DFT results

P63/mmc Zr3Al3C5(0001) on Fm-3m LiI(100) by r2SCAN+rVV10 => shortest distance across the interface 2.85 Å, interface dipole Δ 0.147 eV
Fm-3m Pt(111) on P-6m2 WN(0001) by r2SCAN+rVV10 => interfacial work of separation 7.14 J m-2, shortest distance across the interface 2.67 Å, work function of Pt minus that of WN 0.478 eV
NbN (10-10) [P-6m2]/Li2Se (110) [Fm-3m] by r2SCAN+rVV10 => shortest distance across the interface 2.11 Å, interface dipole Δ 0.733 eV
LiCl (100) [Fm-3m] deposited on GeF2 (100) [P212121] by r2SCAN+rVV10 with HSE06 band edges => valence-band offset (LiCl minus GeF2) -0.497 eV, conduction-band offset (LiCl minus GeF2) 2.25 eV
Ga7InHg4O16 in R-3m, No. 166 by r2SCAN+rVV10 => V/N 12 A^3/atom
MoS2 on HfNBr by r2SCAN+rVV10 with HSE06 band edges (remark: this method failed a lab check: barrier for holes) => valence-band offset (HfNBr minus MoS2) -0.754 eV
ZrS2 on GeS by r2SCAN+rVV10 with HSE06 band edges (remark: this method failed a lab check: barrier for holes) => valence-band offset (GeS minus ZrS2) 1.25 eV
phosphorene monolayer supported on TaS2 by r2SCAN+rVV10 => unrelaxed W_sep 0.331 J m-2, interfacial separation d_int 3.33 Å, work function Φ of the contact 6.11 eV, vacuum level with the sheet relative to that without it -0.815 eV
IrMg2B2 in P4/mbm, No. 127 by PBEsol => density 7.44 g/cm3, decomposition energy ΔE_d (compound minus competing phases) 190 meV/atom, DOS(E_F) 0.41 per eV per atom
CrO2 (110) [P42/mnm]/CuTe (001) [Pmmn], fit 2 by r2SCAN+rVV10 => interfacial work of separation 0.497 J m-2, shortest distance across the interface 2.72 Å, work function of CrO2 minus that of CuTe 1.50 eV
In0.1875Ga0.8125As0.5625P0.4375/In0.125Al0.875As0.25P0.75 heterojunction, pseudomorphic on GaAs(001) by HSE06 with spin–orbit coupling => conduction-band offset (In0.125Al0.875As0.25P0.75 minus In0.1875Ga0.8125As0.5625P0.4375) -0.155 eV, valence-band offset (In0.1875Ga0.8125As0.5625P0.4375 minus In0.125Al0.875As0.25P0.75) 0.573 eV, theoretical E_g(In0.1875Ga0.8125As0.5625P0.4375) 1.52 eV, theoretical E_g(In0.125Al0.875As0.25P0.75) 1.94 eV
InWTi2 in Fm-3m, No. 225 by r2SCAN => enthalpy of formation -0.1 eV per atom
LuMg (110) [Pm-3m]/MgO (100) [Fm-3m], fit 2 by r2SCAN+rVV10 => shortest distance across the interface 2.20 Å, interface dipole Δ 2.43 eV
In0.375Ga0.625As0.4375Sb0.5625/In0.125Al0.75Ga0.125As0.125Sb0.875 on InAs(001) by HSE06 with spin–orbit coupling => conduction-band offset (In0.125Al0.75Ga0.125As0.125Sb0.875 minus In0.375Ga0.625As0.4375Sb0.5625) 0.909 eV, valence-band offset (In0.375Ga0.625As0.4375Sb0.5625 minus In0.125Al0.75Ga0.125As0.125Sb0.875) 0.127 eV, theoretical E_g(In0.375Ga0.625As0.4375Sb0.5625) 0.323 eV, theoretical E_g(In0.125Al0.75Ga0.125As0.125Sb0.875) 1.36 eV
ZrSSe/PtTe2 bilayer by HSE06 with r2SCAN's spin-orbit shift (remark: unreliable, as it has next to no gap) => theoretical E_g(PtTe2) 0.646 eV, theoretical E_g(ZrSSe) 1.38 eV
I-42d ZnCN2(110) on I-42d CuInS2(101) by r2SCAN+rVV10 with HSE06 band edges => valence-band offset (ZnCN2 minus CuInS2) -1.64 eV, conduction-band offset (ZnCN2 minus CuInS2) 2.09 eV
Ni2Ge (001) [Pnma]/AlN (10-10) [P63mc] by r2SCAN+rVV10 => shortest distance across the interface 1.89 Å, interface dipole Δ 0.249 eV
Ni3Al in I4/mmm by r2SCAN (remark: the magnetic order is undecided) => magnetization M 0.2 μB/atom; vs experimental value: Ni3Al (Pm-3m): net moment = 0.0563 μB/atom (at a low temperature)
SrF2 (110) [Fm-3m] deposited on CaPtO3 (110) [Cmcm] by r2SCAN+rVV10 with HSE06 band edges => valence-band offset (SrF2 minus CaPtO3) -3.92 eV, conduction-band offset (SrF2 minus CaPtO3) 2.04 eV
Im-3m Ta(100) on P63mc GaN(10-10) by r2SCAN+rVV10 => shortest distance across the interface 2.11 Å, interface dipole Δ -0.108 eV
Ta/Ga2AsP (110) Schottky contact by r2SCAN => interfacial energy σ -0.140 J m-2
tetragonal strontium titanate by PBEsol => density 5.18 g/cm3, decomposition energy ΔE_d (compound minus competing phases) -46 meV/atom; vs experimental value: SrTiO3 (perovskite, Pm-3m): density = 5.12 g/cm³ (from unit-cell volume)
WSSe/PtSe2 bilayer by HSE06 with r2SCAN's spin-orbit shift => theoretical E_g(PtSe2) 1.74 eV, theoretical E_g(WSSe) 1.90 eV
NaBr (110) [Fm-3m] deposited on Na2Te (110) [Fm-3m] by r2SCAN+rVV10 with HSE06 band edges => valence-band offset (NaBr minus Na2Te) -1.76 eV, conduction-band offset (NaBr minus Na2Te) 0.861 eV
Fd-3m ZrMo2(100) on P42/mnm MgSb2O6(001), fit 2 by r2SCAN+rVV10 with HSE06 band edges (remark: this method failed a lab check: a barrier's change between two metals on one substrate) => Schottky barrier to the conduction band 0.114 eV, Schottky barrier to the valence band 3.16 eV
Fm-3m NaCl(110) on C2/c Bi2Se3O10(110), fit 2 by r2SCAN+rVV10 with HSE06 band edges => valence-band offset (NaCl minus Bi2Se3O10) 0.579 eV, conduction-band offset (NaCl minus Bi2Se3O10) 2.57 eV
Fm-3m NaI(100) on Pmn21 Te2SO7(010) by r2SCAN+rVV10 with HSE06 band edges => valence-band offset (NaI minus Te2SO7) 3.20 eV, conduction-band offset (NaI minus Te2SO7) 2.84 eV
TaSb2 (001) [C2/m] on In2O3 (110) [Ia-3] by r2SCAN+rVV10 with HSE06 band edges (remark: this method failed a lab check: a barrier's change between two metals on one substrate) => Schottky barrier to the conduction band -0.561 eV, Schottky barrier to the valence band 3.16 eV
TiWC2 in P4/mmm by PBEsol => theoretical energy gap 0.0 eV
Fm-3m CaO(100) on F-43m AlP(100) by r2SCAN+rVV10 => interfacial work of separation 1.40 J m-2, shortest distance across the interface 1.80 Å, interface dipole Δ -3.16 eV
NH4NaLi2Lu3Be2F17 in R3 by an optimally tuned hybrid (PBE-based) => tuned percentage of short-range HF exchange 47.1 %, Wannier spread Ω of the orbital used for tuning 0.61 Å²
CoAl (110)/SrO-terminated SrTiO3 (001) (cubic perovskite structure) by r2SCAN+rVV10 with HSE06 band edges => Schottky barrier to the conduction band 1.13 eV